Simulation summary

According to HSE06, HgZn2S2Se (space group P3m1, no. 156) has a computed smallest direct gap of 1.574 eV and a hole mass (harmonic mean over directions) of 0.329 m_e.
At the vdW-DF-cx level, the V_Zn^0 defect (site 1 of 2) in Mg3Zn3S5Se (space group Cm, no. 8) (36-atom supercell, elemental reference states) (remark: doubtful: it includes the strain energy of another functional's geometry) shows a defect formation energy of 4.28 eV.
At the r2SCAN+D3(BJ) level, the Sb_Te defect in Zn4Se3Te (space group Pmm2, no. 25) (substitution level 1/4) shows a substitution energy of 1.65 eV.
According to N12, nickelous sulfate (space group Cmcm, no. 63) (remark: not the ground state) has a largest spin moment on one atom of 1.594 μB. As measured, it has an ordered moment of 2.1 μB (orthorhombic, for Ni, 4.2 K).
According to SevenNet-l3i5 (machine-learned potential), SrRuOsO6 (space group P312) has a shear modulus (Hill average) of 29.86 GPa, a Young's modulus (Hill average) of 80.23 GPa, an elastic constant C11 of 174.6 GPa, an elastic constant C12 of 105.1 GPa, an elastic constant C13 of 56.06 GPa and an elastic constant C33 of 80.39 GPa.
At the SOGGA level, the Se_S defect in KNaS (space group Pnma, no. 62) (substitution level 1/8) shows a substitution energy of 0.05 eV.
According to HSE06, Mg2Zn5O7 (space group Immm, no. 71) has a computed widest gap near the Fermi level of 3.414 eV and a computed gap between filled and empty levels of 3.414 eV.
According to PBEsol, the (100) surface plane of Ag2HgSiSe4 (space group I-42m, no. 121) (slab thickness = 8.8 Å) has an ionization potential of 5.57 eV.
According to GW (G₀W₀@r2SCAN), B-divanadium pentoxide (space group C2/c, no. 15) has a computed widest gap near the Fermi level of 2.772 eV and a computed gap between filled and empty levels of 2.772 eV. When V2O5 (Pmmn) is measured, the band gap is 2.06 eV (powder, diffuse reflectance).
At the HSE06 level, Sc substituting for Ga (site 2 of 2) in SrGa4O7 (space group C2/c) (1 in 8) shows a computed widest gap near the Fermi level of 4.463 eV and a computed gap between filled and empty levels of 4.463 eV.
According to PBEsol, the (010) surface plane of NbVO5 (space group P21/m, no. 11) (slab thickness = 7.4 Å) has an ionization potential of 6.80 eV.
According to r²SCAN, the Si_Ti^0 defect in titanium orthosilicate (space group F-43m, no. 216) (supercell of 24 atoms) has a mean outward shift of the defect site's first shell of neighbours of -0.160 Å and a largest shift of a host atom of 0.160 Å.